DFT results

monoclinic Sr3Ga2P4 [C2/c] was studied in r2SCAN+U, where its volume per atom equals 25 Å^3/atom. Within r2SCANh, pseudowollastonite-type strontium metasilicate is found to have a volume per atom of 15 Å^3/atom. In experiments on it, the volume is 14.92 Å³/atom (293 K, diffraction). cubic Mn4C [Pm-3m] was studied in DFT (r2SCAN), where its volume per atom equals 13 Å^3/atom. Within r2SCAN+rVV10, tetragonal ThFe2Si2 [I4/mmm] is found to have a volume per atom of 16 Å^3/atom. orthorhombic ErAsTe [Pnma] was studied in rev-vdW-DF2, where its volume per atom equals 24 Å^3/atom. Experiment gives ErAsTe (Pnma) a volume of 24.27 Å³/atom (153 K, diffraction). ThIn3 [Pm-3m] was studied in DFT (r2SCAN), where its volume per atom equals 26 Å^3/atom. Measurements on it find a volume of 30.51 Å³/atom (diffraction). monoclinic dinitrogen tetraoxide was studied in optB86b-vdW, where its volume per atom equals 13 Å^3/atom. As measured, it has a volume of 13.54 Å³/atom (228 K, diffraction). Within DFT (r2SCAN), tetragonal GdAuTe2 [P-421m] is found to have a volume per atom of 29 Å^3/atom. Within DFT (r2SCAN), orthorhombic Cr3SiB4 [Pmmm] is found to have a volume per atom of 8 Å^3/atom. orthorhombic Ti3ZnB4 [Pmmm] was studied in DFT (r2SCAN), where its volume per atom equals 10 Å^3/atom. orthorhombic Mg2WO5 [Cmcm] was studied in hybrid DFT (HSE06), where its volume per atom equals 12 Å^3/atom. Within vdW-DF3-opt2, laitakarite (Bi4Se2S) is found to have a volume per atom of 30 Å^3/atom. Within hybrid DFT (HSE06), tetragonal CuZn2GaSe4 [I-4] is found to have a volume per atom of 23 Å^3/atom. Within DFT (r2SCAN), orthorhombic Ta4AlC2 [Cmcm] is found to have a volume per atom of 14 Å^3/atom. cubic Cu4HfTe4 [P-43m] was studied in r2SCAN+rVV10, where its volume per atom equals 24 Å^3/atom. Within vdW-DF-cx, rhombohedral Sc2BiSe [R-3m] is found to have a volume per atom of 23 Å^3/atom. tetragonal YNi2Ga2 [I4/mmm] was studied in r2SCAN+rVV10, where its volume per atom equals 16 Å^3/atom. orthorhombic Sr2Pd3Bi5 [Cmc21] was studied in r2SCAN+rVV10, where its volume per atom equals 26 Å^3/atom. monoclinic CaSc4O6 [C2/m] was studied in DFT (r2SCAN), where its volume per atom equals 12 Å^3/atom. Within DFT (r2SCAN), hexagonal HfMn6Ge6 [P6/mmm] is found to have a volume per atom of 14 Å^3/atom. Within DFT (r2SCAN), Pd5Te6 [C2/m] is found to have a volume per atom of 24 Å^3/atom. Ti2BN [Cmcm] was studied in r2SCAN+rVV10, where its volume per atom equals 10 Å^3/atom. Within DFT (r2SCAN), orthorhombic BaNiIn2 [Cmcm] is found to have a volume per atom of 26 Å^3/atom. Within vdW-DF-cx, Pt4Au5 [I4/mmm] is found to have a volume per atom of 16 Å^3/atom.